Calculated properties

SevenNet-l3i5 (machine-learned potential) predicts that monoclinic ordered Sn<sub>0.25</sub>Si<sub>0.75</sub>O<sub>2</sub> in C2/m, #12 has a formation energy per atom of -2.27 eV per atom. MACE-MPA-0 (machine-learned potential) predicts that monoclinic Au<sub>3</sub>RbS<sub>2</sub> in C2/m, #12 (-0.75% uniaxial strain along [010]) has a volume per atom of 29.9 Å^3/atom. DFT (PBEsol) predicts that cubic perovskite NbKO<sub>3</sub> has a volume per atom of 12.7 Å^3/atom. In the lab, NbKO3 (P4mm) shows a volume of 12.98 Å³/atom (diffraction). DFT (PBEsol) gives rhombohedral ordered Sn<sub>0.25</sub>Si<sub>0.75</sub> in R3m, #160 (+4.5% biaxial strain in the (0001) plane, other dimensions held) an energy relative to the unstrained structure of 48.64 meV per atom and a direction-averaged in-plane stress σ<sub>ip</sub> (positive for tension) of 6.632 GPa.